{"formula": "chalcopyrite CuGaS2", "sg": "I-42d", "measured": "band gap = 2.4 eV (chalcopyrite)", "xc": "HSE06", "computed smallest direct gap [eV]": 2.14}
{"formula": "MoSi2O7", "sg": "P4/mnc", "xc": "r2SCAN+U", "formation energy [eV atom⁻¹]": -2.59}
{"formula": "ZnNiF6(01-12)", "sg": "R-3", "xc": "r2SCAN+rVV10", "ionization potential (semilocal DFT) [eV]": 10.20, "semilocal EA [eV]": 8.29}
{"formula": "NbRh4Zn5", "sg": "Cmmm", "xc": "r²SCAN", "incompressibility [GPa]": 178}